Computed values

Q: What does SCAN give for CsBa2SnS4Cl (space group P21/c)?
A: The calculated bandgap energy is 3.10 eV.
In experiments on CsBa2SnS4Cl (α, monoclinic), the band gap is 2.6 eV.

Task: estimate the PBE0 result for defect chalcopyrite zinc indium telluride.
Answer: calculated bandgap energy 2.32 eV
In the lab, it shows a band gap of 1.4 eV (roughly, a direct gap, at an unstated temperature, by optical absorption).

Task: estimate the G0W0@r2SCAN result for NaSb (space group P21/c) (on the r2SCAN+rVV10 structure).
Answer: calculated bandgap energy 1.12 eV
Experiment gives it a band gap of 0.82 eV.

Q: What does HISS give for Cu2CoSnS4 (space group I-42m) (on the r2SCAN structure)?
A: The calculated bandgap energy is 2.00 eV.